{"formula": "Sc5As4Se", "sg": "C2/m", "xc": "DFT-PBEsol", "DOS near EF (about ±0.4 eV) [states/eV per atom]": 0.228}
{"formula": "Sr2AuGe3", "sg": "Fmmm", "case": "Zn_Au, site fraction 1/4", "xc": "PET-OMAD-S (machine-learned potential)", "ΔE_sub [eV]": 0.82}
{"formula": "La2PtAuGe4", "sg": "P-1", "xc": "DFT (r2SCAN)", "E_f [eV/atom]": -0.87}
{"formula": "Sc4AgCu", "sg": "P4/mmm", "case": "Au substituting for Cu, 1 in 4", "xc": "DFT (r2SCAN)", "spin polarization near the Fermi level [%]": 15.85, "maximum local spin moment [μB]": 0.561}
{"formula": "CaAuInGa", "sg": "Cmc2_1", "xc": "PET-OMat-S (machine-learned potential)", "E_f [eV/atom]": -0.55}
{"formula": "LaPt2Ge", "sg": "Cmcm", "xc": "DFT (r2SCAN)", "calculated energy band gap [eV]": 0.00}
{"formula": "WAl", "case": "(001) film, about 12 Å thick ({100} on the underlying cubic axes), with Si for the outermost Al", "xc": "optB88-vdW", "calculated energy band gap [eV]": 0.00}
{"formula": "VFePtPd", "sg": "I-4m2", "xc": "DFT-PBEsol", "remark": "doubtful", "min. optical phonon freq. at Γ (imag. as negative) [1/cm]": 134.4}
{"formula": "(110) KAs2 surface", "sg": "C2/m", "case": "13.7 Å thick film", "xc": "hybrid DFT (HSE06)", "ionization energy [eV]": 4.12}
{"formula": "(100) Sr2NiO3Cl surface", "sg": "P4/nmm", "case": "5.7 Å thick film", "xc": "DFT (r2SCAN)", "magnetic moment per atom [μB/atom]": 0.19}
{"formula": "magnesium nitride", "sg": "Ia-3", "case": "Pt_Mg, site fraction 1/24", "xc": "rev-vdW-DF2", "calculated largest spacing between adjacent energy levels near the Fermi level [eV]": 0.492, "calculated gap between the highest occupied and lowest unoccupied levels [eV]": 0.492, "lab value": "undoped Mg3N2 (Ia-3): band gap 2.8 eV"}
{"formula": "YZr4N4", "sg": "I4/m", "case": "P substituting for N, 1 in 16", "xc": "DFT-PBEsol", "DOS near EF (about ±0.4 eV) [states/eV per atom]": 0.346}
{"formula": "AuBi", "sg": "Fddd", "xc": "DFT-PBEsol", "remark": "doubtful", "DOS near EF (about ±0.2 eV) [states/eV per atom]": 0.420}
{"formula": "(100) Mn3Ga2Al2 surface", "sg": "C2/m", "case": "12.1 Å thick film", "xc": "hybrid DFT (HSE06)", "magnetic moment per atom [μB/atom]": 1.53}
{"formula": "Sn3ZnO4", "sg": "Amm2", "case": "sheet, 3 layers", "xc": "optB86b-vdW+U", "calculated energy band gap [eV]": 1.08}
{"formula": "(11-20) WAlN2 surface", "sg": "P3m1", "case": "7.5 Å thick film", "xc": "r2SCAN+D3(BJ)", "DOS near EF (about ±0.2 eV) [states/eV per atom]": 0.176}
{"formula": "V5Mo4Rh", "sg": "P4/mmm", "case": "(101) surface, 8.9 Å film", "xc": "r2SCAN+SOC", "DOS near EF (about ±0.2 eV) [states/eV per atom]": 0.889}
{"formula": "ordered MgS0.2Te0.8", "sg": "Imm2", "xc": "DFT (r2SCAN)", "V/N [A^3/atom]": 31.1}
{"formula": "HfTiCrSi2", "sg": "Cmmm", "xc": "DFT-PBEsol", "E_f [eV/atom]": -0.67}
{"formula": "(11-20) V2CoNi2Si4 surface", "sg": "P3m1", "case": "7.5 Å thick film", "xc": "r2SCAN+rVV10", "electron work function [eV]": 4.49}
{"formula": "(010) Ga3NAsSb surface", "sg": "Cm", "case": "5.7 Å thick film", "xc": "r2SCAN+SOC", "remark": "doubtful: it includes the strain energy of another functional's geometry", "E_surf [J/m²]": 0.56}
{"formula": "CdZn7S6Te2", "sg": "P3m1", "xc": "DFT (r2SCAN)", "a-axis lattice constant [Å]": 3.981, "c-axis length [Å]": 26.13}
{"formula": "Ti4GaC2Se", "sg": "P-6m2", "xc": "hybrid DFT (HSE06)", "DOS near EF (about ±0.2 eV) [states/eV per atom]": 0.200}
{"formula": "Sc3InO", "sg": "R-3m", "case": "S_O, site fraction 1/7", "xc": "optPBE-vdW", "remark": "doubtful: it includes the strain energy of another functional's geometry", "ΔE_sub [eV]": 3.24}